{"formula": "ordered In0.25Al0.75Sb", "sg": "Pmm2", "xc": "GGA-PBEsol", "atomic volume [A^3/atom]": 30.9}
{"formula": "magnesium monoxide (MgO)", "case": "(001)-cut slab, thickness ≈ 8 Å, Cu substituted for the outermost Mg", "xc": "LDA", "mean nearest-neighbor separation [Å]": 2.081, "thickness between the outermost atoms [Å]": 6.346, "substituent–host NN distance in the slab [Å]": 2.081}
{"formula": "ε-indium(II) selenide", "sg": "P-6m2", "case": "2D sheet, layer count 2", "expt.": "InSe (layered, R3m): electron affinity = 4.45 eV (few layers)", "xc": "PBE+D3", "electron affinity [eV]": 4.71}
{"formula": "Nb2WMoS8", "sg": "P-6m2", "case": "Sb_S (site 1 of 4), substituted fraction x = 1/24", "xc": "GGA-PBE", "remark": "doubtful: it includes the strain energy of another functional's geometry", "substitution energy [eV]": 2.10}
{"formula": "In2AlGaP4", "sg": "Cm", "case": "(010) surface, 10.1 Å film", "xc": "r²SCAN", "VBM depth below vacuum [eV]": 5.59}
{"formula": "TaNbAsP", "sg": "Imm2", "case": "neutral P vacancy, 36-atom cell", "xc": "r²SCAN", "D(E) averaged from about 0.4 eV below to about 0.4 eV above E_F [states/eV per atom]": 0.283}
{"formula": "HfZrTi2O8", "sg": "P2", "xc": "GGA-PBE", "highest Γ-point phonon frequency of the simulation cell [cm-1]": 776.0, "ΔH_mix relative to ZrTiO4 (Pnc2) and HfTiO4 (Pnc2) [meV/atom]": 0.415}
{"formula": "CCOC (Ca2CuO2Cl2)", "sg": "I4/mmm", "case": "(100) facet, 3.8-Å-thick slab", "xc": "LDA", "mean nearest-neighbor separation [Å]": 2.233, "height difference between the highest and lowest nuclei in the film [Å]": 3.517, "shortest nearest-neighbor distance [Å]": 1.893}
{"formula": "Al2TaNbO8", "sg": "P2", "xc": "GGA-PBE", "remark": "doubtful", "hole effective mass (harmonic mean over directions) [mₑ]": 1.872}
{"formula": "SnBiSbTe4", "sg": "R3m", "xc": "HSEsol", "calculated VBM–CBM gap [eV]": 0.43}
{"formula": "FeB-type YNi(010) surface", "case": "6.1-Å-thick slab", "xc": "GGA-PBE", "D(E) averaged from about 0.2 eV below to about 0.2 eV above E_F [states/eV per atom]": 0.713}
{"formula": "PdNiSi2", "sg": "Pmn21", "case": "neutral V_Ni, 32-atom supercell, elemental reference states", "xc": "PET-OMat-S (machine-learned potential)", "formation enthalpy [eV]": 1.85}